FeCuMn4O8 (space group F-43m) by GGA-PBEsol (remark: not the ground state) → ρ_calc 5.755 g/cm³, mean nearest-neighbour (NN) spacing 1.925 angstrom, lattice parameter a 8.139 angstrom, average nearest-neighbor distance at the 4-coordinate Fe site 1.912 angstrom
hexagonal ZrSiO4 (space group #186), biaxially strained by +3% in the (0001) plane by GGA-PBEsol → average volume per atom 23.8 Å³ per atom; vs experiment: unstrained ZrSiO4 (I41/amd): volume 10.91 Å³/atom (diffraction)
tetragonal Sr2ZrSnO6 (space group #123) by GGA-PBE → theoretical direct band gap 3.205 eV
MgLuIn3Ga3 (space group P-4m2) by PET-OMat-S (machine-learned potential) (remark: without LO-TO splitting) → highest Γ-point phonon frequency 182 cm-1
Y2Ga3N5 (space group I4/mmm), on the lattice of Y2Sc3N5 by GGA-PBEsol → lowest Γ-point phonon frequency excluding acoustic modes (imaginary reported as negative) -268.4 cm-1
rhombohedral LaAlO3 (space group #167) by MACE-MPA-0+D3(BJ) (machine-learned potential) → average volume per atom 10.9 Å³ per atom; vs experiment: volume 11.05 Å³/atom (diffraction)
orthorhombic HfTaNbN3 (space group #44), ε_[001] = +2.4%, uniaxial by GGA-PBE → distance from nitrogen to the furthest atom in its first coordination sphere 2.428 angstrom, mean transverse strain ε_trans -0.664 %
rhombohedral Ge3Si3N8 (space group #166), biaxially strained by +0.5% in the (0001) plane by GGA-PBE → lattice parameter a 5.719 angstrom, unit cell dimension c 14.00 angstrom, ρ_calc 5.202 g/cm³, mean nearest-neighbour (NN) spacing 1.913 angstrom, min. Ge–1NN distance 1.902 angstrom, distance from germanium to the furthest atom in its first coordination sphere 1.985 angstrom
hexagonal Ag2Au (space group #194), at p = 6 GPa by WC → theoretical bandgap energy 0.00 eV
orthorhombic AlTaO4 (space group #65) by HSE06@PBE → theoretical bandgap energy 3.78 eV
monoclinic HfZrCN (space group #8) by PW91 → electronic density of states near the Fermi level (within about 0.4 eV) 0.242 states/eV per atom
HfTa2Nb2C5 (space group Cm), +0.8% biaxial strain in the (001) plane by PET-OMAD-S (machine-learned potential) → average volume per atom 11.3 Å³ per atom